Calculated properties

## Sc4TiVPd6 in C2/m
r2SCAN results
remark: doubtful; without LO-TO splitting
highest phonon wavenumber at q = 0 (without LO–TO splitting): 248 cm⁻¹

## InAl5P6 in R3, on the lattice of InGa5P6
r2SCAN results
remark: without LO-TO splitting
highest phonon wavenumber at q = 0 (without LO–TO splitting): 451 cm⁻¹

## In4AlAs3Sb2 in Imm2
r2SCAN results
remark: without LO-TO splitting
highest phonon wavenumber at q = 0 (without LO–TO splitting): 327 cm⁻¹

## Ti3Mo2Cu in P4/mmm
EAM (force field) results
remark: without LO-TO splitting
highest phonon wavenumber at q = 0 (without LO–TO splitting): 251 cm⁻¹

## BiSbAlS4Br in Cm, -1.6% biaxial strain in the (001) plane
MACE-MPA-0+D3(BJ) (machine-learned potential) results
remark: without LO-TO splitting
highest phonon wavenumber at q = 0 (without LO–TO splitting): 352 cm⁻¹

## PdPtAgGa in I4/mmm
PBEsol results
remark: without LO-TO splitting
highest phonon wavenumber at q = 0 (without LO–TO splitting): 229 cm⁻¹

## HgZn3S2Se2 in Pm
LDA results
remark: without LO-TO splitting
highest phonon wavenumber at q = 0 (without LO–TO splitting): 334 cm⁻¹

## LaY3Sb2Se2 in Pm, -0.5% biaxial strain in the (100) plane
PBEsol results
remark: without LO-TO splitting
highest phonon wavenumber at q = 0 (without LO–TO splitting): 194 cm⁻¹

## Hf3Te2 in I4/mmm, -0.75% biaxial strain in the (001) plane
rVV10 results
remark: without LO-TO splitting
highest phonon wavenumber at q = 0 (without LO–TO splitting): 162 cm⁻¹

## Ge2Sn4SiC in Amm2, -0.8% uniaxial strain along [100]
HSE06 results
remark: without LO-TO splitting
highest phonon wavenumber at q = 0 (without LO–TO splitting): 516 cm⁻¹

## Mg2LaZn2 in I4/mmm, -3% biaxial strain in the (110) plane
PBEsol results
remark: without LO-TO splitting
highest phonon wavenumber at q = 0 (without LO–TO splitting): 304 cm⁻¹

## zirconium(IV) silicate (ZrSiO4) in P63mc
r2SCAN results
remark: without LO-TO splitting
highest phonon wavenumber at q = 0 (without LO–TO splitting): 1125 cm⁻¹
experiment: ZrSiO4 (zircon, tetragonal, I41/amd): highest zone-centre phonon 1008 cm⁻¹ (Raman spectroscopy)

## sodium metaborate (NaBO2) in Cmc21
HSE06 results
remark: without LO-TO splitting
highest phonon wavenumber at q = 0 (without LO–TO splitting): 1484 cm⁻¹

## chalcopyrite CdGeP2 in I-42d, -1% biaxial strain in the (001) plane
PET-OMat-S (machine-learned potential) results
remark: without LO-TO splitting
highest phonon wavenumber at q = 0 (without LO–TO splitting): 367 cm⁻¹

## MgPd3Pt2 in P-3m1, on the lattice of MgPd3Ag2
HSE06 results
remark: without LO-TO splitting
highest phonon wavenumber at q = 0 (without LO–TO splitting): 233 cm⁻¹

## NiCu8 in I4/mmm
PET-OMat-S (machine-learned potential) results
remark: without LO-TO splitting
highest phonon wavenumber at q = 0 (without LO–TO splitting): 230 cm⁻¹

## HfZr2TiO8 in Cmmm
r2SCAN results
remark: without LO-TO splitting
highest phonon wavenumber at q = 0 (without LO–TO splitting): 799 cm⁻¹

## aurous iodide (AuI) in Cmme
r²SCAN+D3(BJ) results
remark: without LO-TO splitting
highest phonon wavenumber at q = 0 (without LO–TO splitting): 199 cm⁻¹

## Cu2CdGeSe2S2 in P1
r2SCAN results
remark: without LO-TO splitting
highest phonon wavenumber at q = 0 (without LO–TO splitting): 339 cm⁻¹

## ZnPd2Cu in Fm-3m, -1.6% biaxial strain in the (110) plane
HSE03 results
remark: without LO-TO splitting
highest phonon wavenumber at q = 0 (without LO–TO splitting): 228 cm⁻¹

## Sc2HfCu in P4/mmm, +1% uniaxial strain along [001]
r2SCAN results
remark: without LO-TO splitting
highest phonon wavenumber at q = 0 (without LO–TO splitting): 184 cm⁻¹

## TiMo2RuN2 in Imm2
PBEsol results
remark: without LO-TO splitting
highest phonon wavenumber at q = 0 (without LO–TO splitting): 618 cm⁻¹

## NbMnRuIr in F-43m
HSE12s results
remark: without LO-TO splitting
highest phonon wavenumber at q = 0 (without LO–TO splitting): 254 cm⁻¹

## PtPd2 in Cmcm, -1.5% uniaxial strain along [001]
PBEsol results
remark: without LO-TO splitting
highest phonon wavenumber at q = 0 (without LO–TO splitting): 226 cm⁻¹